First-principles data

Crystal & Symmetry & System & observed & Functional & Result \\
\hline
Cu2Se & Pn-3m & at 4.5 GPa & Cu2Se (berzelianite, Fm-3m) at ambient pressure: density = 6.835 g/cm³ (X-ray) & GGA-PBEsol & a-axis length 5.040 Å; D$_{calc}$ 5.346 g cm⁻³; average nearest-neighbour interatomic distance 2.182 Å; d$_{min}$(Se–first shell) 2.182 Å; maximum first-shell bond length around selenium 2.182 Å; volume strain ε$_V$ -6.188 % \\
Ga3AlO6 & Cm & at 8 GPa & - & GGA-PBE & a-axis length 12.12 Å; unit-cell parameter b 3.018 Å; unit cell dimension c 5.757 Å; D$_{calc}$ 5.388 g cm⁻³; average nearest-neighbour interatomic distance 1.831 Å; d$_{min}$(Al–first shell) 1.772 Å \\
LiSbTi2S6 & R3 & +0.75% uniaxial strain along [0001] & - & GGA-PBE & a-axis length 6.266 Å; unit cell dimension c 17.97 Å; D$_{calc}$ 3.398 g cm⁻³; average nearest-neighbour interatomic distance 2.429 Å; d$_{min}$(S–first shell) 2.376 Å; maximum first-shell bond length around sulfur 2.793 Å \\
monoclinic Cs$_2$CdZnO$_3$ & No. 7 & under biaxial strain of +1% in the (100) plane & - & GGA-PBEsol & a-axis length 6.228 Å; unit-cell parameter b 6.575 Å; unit cell dimension c 7.026 Å; D$_{calc}$ 6.266 g cm⁻³; average nearest-neighbour interatomic distance 2.265 Å; d$_{min}$(Cs–first shell) 2.782 Å \\
tetragonal ordered Sn$_{0.2}$Si$_{0.3}$Ge$_{0.5}$ & No. 119 & under biaxial strain of +2.4% in the (001) plane & - & GGA-PBEsol & a-axis length 4.168 Å; unit cell dimension c 28.26 Å; D$_{calc}$ 4.632 g cm⁻³; average nearest-neighbour interatomic distance 2.488 Å; d$_{min}$(Si–first shell) 2.454 Å; maximum first-shell bond length around silicon 2.462 Å \\
orthorhombic ordered BaZr$_{0.5}$Ti$_{0.5}$O$_3$ & No. 25 & under biaxial strain of +1% in the (010) plane & - & GGA-PBE & a-axis length 4.180 Å; unit-cell parameter b 8.128 Å; unit cell dimension c 4.257 Å; D$_{calc}$ 5.852 g cm⁻³; average nearest-neighbour interatomic distance 2.156 Å; d$_{min}$(Ti–first shell) 1.810 Å \\
Eu2CoIn8 & P4/mmm & - & - & PBE+U & a-axis length 4.693 Å; unit cell dimension c 12.57 Å \\
In6P2As3Sb & P3m1 & - & - & r2SCAN meta-GGA & a-axis length 3.979 Å; unit cell dimension c 20.24 Å; D$_{calc}$ 6.567 g cm⁻³; average nearest-neighbour interatomic distance 2.789 Å; d$_{min}$(Sb–first shell) 3.085 Å; maximum first-shell bond length around antimony 3.124 Å \\
monoclinic ordered Cd$_{0.25}$Zn$_{0.75}$S$_{0.75}$Te$_{0.125}$Se$_{0.125}$ & No. 6 & under biaxial strain of +1% in the (100) plane & - & GGA-PBEsol & a-axis length 6.786 Å; unit-cell parameter b 3.993 Å; unit cell dimension c 13.35 Å; D$_{calc}$ 4.736 g cm⁻³; average nearest-neighbour interatomic distance 2.382 Å; d$_{min}$(Te–first shell) 2.554 Å \\
orthorhombic AuVMoC$_2$ & No. 58 & - & - & GGA-PBE & a-axis length 7.535 Å; unit-cell parameter b 10.84 Å; unit cell dimension c 2.847 Å \\
FeOCl-type titanium nitride bromide & - & - & a = 3.349, b = 3.927 Å (quoted experiment, on the paper's own axes) & PBE+D3(BJ) & a-axis length 3.347 Å; unit-cell parameter b 3.925 Å; unit cell dimension c 8.265 Å; D$_{calc}$ 4.336 g cm⁻³; average nearest-neighbour interatomic distance 2.199 Å; d$_{min}$(Ti–first shell) 2.000 Å \\
orthorhombic KNiTlF$_6$ & No. 74 & - & - & PBE+U & a-axis length 7.560 Å; unit-cell parameter b 8.019 Å; unit cell dimension c 10.74 Å \\
orthorhombic Sr$_6$V$_3$MnO$_{14}$ & No. 38 & - & - & PBE+U & a-axis length 5.609 Å; unit-cell parameter b 5.609 Å; unit cell dimension c 20.02 Å \\
LiNbO3-type lithium tantalate & - & - & a = 5.154, c = 13.784 Å (298 K, melt Ta/Li ratio 1.000), density = 7450 kg/m³ (single crystal, trigonal 3m) & GGA-PBEsol & a-axis length 5.144 Å; unit cell dimension c 13.78 Å; D$_{calc}$ 7.442 g cm⁻³; average nearest-neighbour interatomic distance 1.945 Å \\
rhombohedral ordered ZnSe$_{0.5}$Te$_{0.5}$ & No. 160 & under biaxial strain of +0.5% in the (0001) plane & - & GGA-PBEsol & a-axis length 4.166 Å; unit cell dimension c 20.22 Å; D$_{calc}$ 5.530 g cm⁻³; average nearest-neighbour interatomic distance 2.494 Å; d$_{min}$(Te–first shell) 2.587 Å; maximum first-shell bond length around tellurium 2.626 Å \\
orthorhombic SrAg$_2$ZrTe$_4$ & No. 35 & - & - & GGA-PBE & a-axis length 9.008 Å; unit-cell parameter b 10.31 Å; unit cell dimension c 5.654 Å; D$_{calc}$ 5.724 g cm⁻³; average nearest-neighbour interatomic distance 2.840 Å \\
monoclinic ordered Sc$_{0.5}$Al$_{0.25}$In$_{0.25}$N & No. 10 & - & - & GGA-PBEsol & a-axis length 5.352 Å; unit-cell parameter b 3.157 Å; unit cell dimension c 5.469 Å; D$_{calc}$ 5.489 g cm⁻³; average nearest-neighbour interatomic distance 2.178 Å \\
orthorhombic K$_2$SnTe$_3$ & No. 64 & under biaxial strain of -0.75% in the (010) plane & K2SnTe3 (Cmce): a = 23.151, b = 8.628, c = 8.654 Å (170 K, diffraction, on the paper's own axes) & GGA-PBE & a-axis length 23.21 Å; unit-cell parameter b 8.825 Å; unit cell dimension c 8.762 Å; D$_{calc}$ 4.291 g cm⁻³; average nearest-neighbour interatomic distance 3.054 Å; d$_{min}$(Sn–first shell) 2.771 Å \\
trigonal MoHfP$_2$ & No. 164 & ε_[11$\bar{2}$0] = +1.2%, uniaxial & - & GGA-PBE & a-axis length 3.321 Å; unit cell dimension c 6.730 Å; D$_{calc}$ 8.627 g cm⁻³; average nearest-neighbour interatomic distance 2.522 Å; d$_{min}$(Mo–first shell) 2.489 Å; maximum first-shell bond length around molybdenum 2.494 Å \\
tetragonal KLaSn$_2$O$_6$ & No. 123 & - & - & GGA-PBEsol & a-axis length 4.048 Å; unit cell dimension c 8.176 Å; D$_{calc}$ 6.339 g cm⁻³; average nearest-neighbour interatomic distance 2.185 Å; d$_{min}$(La–first shell) 2.685 Å; maximum first-shell bond length around lanthanum 2.862 Å \\
δ′-niobium nitride & - & ε_[0001] = +2%, uniaxial & unstrained NbN (phase not stated): density = 8470 kg/m³; unstrained NbN (δ', anti-NiAs type, P63/mmc): a = 2.968, c = 5.549 Å (298 K) & GGA-PBE & a-axis length 2.970 Å; unit cell dimension c 5.675 Å; D$_{calc}$ 8.188 g cm⁻³; average nearest-neighbour interatomic distance 2.226 Å; d$_{min}$(N–first shell) 2.226 Å; maximum first-shell bond length around nitrogen 2.226 Å \\
Co3Ni5B4 & Amm2 & -3% biaxial strain in the (001) plane & - & GGA-PBE & a-axis length 4.108 Å; unit-cell parameter b 6.818 Å; unit cell dimension c 7.231 Å; D$_{calc}$ 8.419 g cm⁻³; average nearest-neighbour interatomic distance 2.057 Å; d$_{min}$(B–first shell) 1.938 Å \\
orthorhombic Cu$_3$Al$_5$ & No. 25 & - & - & GGA-PBE & a-axis length 3.793 Å; unit-cell parameter b 5.603 Å; unit cell dimension c 5.435 Å; D$_{calc}$ 4.680 g cm⁻³; average nearest-neighbour interatomic distance 2.638 Å; d$_{min}$(Cu–first shell) 2.620 Å \\
rhombohedral PdCoOS & No. 160 & ε_[0001] = -1.2%, uniaxial & - & GGA-PBEsol & a-axis length 3.033 Å; unit cell dimension c 18.84 Å; D$_{calc}$ 7.084 g cm⁻³; average nearest-neighbour interatomic distance 2.007 Å; d$_{min}$(O–first shell) 1.966 Å; maximum first-shell bond length around oxygen 1.999 Å \\
monoclinic Hf$_4$PdCd & No. 12 & ε_[010] = -1%, uniaxial & - & GGA-PBE & a-axis length 12.34 Å; unit-cell parameter b 3.210 Å; unit cell dimension c 6.500 Å; D$_{calc}$ 12.45 g cm⁻³; average nearest-neighbour interatomic distance 2.979 Å; d$_{min}$(Cd–first shell) 3.028 Å \\
Tb2Cr2Fe9Rh6 & R-3m & - & - & GGA-PBE & a-axis length 8.541 Å; unit cell dimension c 13.07 Å \\
tetragonal tungsten trisulfide & No. 129 & pressure: 1 GPa & - & PBE+D3(BJ) & a-axis length 6.289 Å; unit cell dimension c 5.518 Å; D$_{calc}$ 4.261 g cm⁻³; average nearest-neighbour interatomic distance 2.213 Å; d$_{min}$(S–first shell) 2.122 Å; maximum first-shell bond length around sulfur 2.303 Å \\
Ni$_2$PClBr$_2$ & - & nanosheet, +3% in-plane uniaxial strain perpendicular to the shortest lattice vector & - & GGA-PBEsol & a-axis length 3.447 Å; unit-cell parameter b 4.791 Å; average nearest-neighbour interatomic distance 2.314 Å; separation of the outermost nuclei along the surface normal 5.137 Å; d$_{min}$(Br–first shell) 2.374 Å; maximum first-shell bond length around bromine 2.399 Å \\
tetragonal CaCu$_2$Si$_2$ & No. 139 & pressure: 2 GPa & CaCu2Si2 (I4/mmm) at ambient pressure: a = 4.04, c = 10 Å (diffraction) & DFT-LDA & a-axis length 3.947 Å; unit cell dimension c 9.675 Å; D$_{calc}$ 4.921 g cm⁻³; average nearest-neighbour interatomic distance 2.473 Å; d$_{min}$(Ca–first shell) 3.025 Å; maximum first-shell bond length around calcium 3.122 Å \\
CoPdF4 & Cmmm & - & - & GGA-PBE & a-axis length 6.982 Å; unit-cell parameter b 7.031 Å; D$_{calc}$ 5.070 g cm⁻³; average nearest-neighbour interatomic distance 2.039 Å; maximum first-shell bond length around fluorine 2.224 Å \\
Hg2AsCl & R3m & - & - & GGA-PBE & a-axis length 4.545 Å; unit cell dimension c 21.68 Å; D$_{calc}$ 6.569 g cm⁻³; average nearest-neighbour interatomic distance 2.669 Å \\
orthorhombic TiVO$_4$ & No. 30 & - & - & r2SCAN meta-GGA & a-axis length 4.845 Å; unit-cell parameter b 4.502 Å; unit cell dimension c 5.478 Å; D$_{calc}$ 4.524 g cm⁻³; average nearest-neighbour interatomic distance 1.875 Å; d$_{min}$(V–first shell) 1.879 Å \\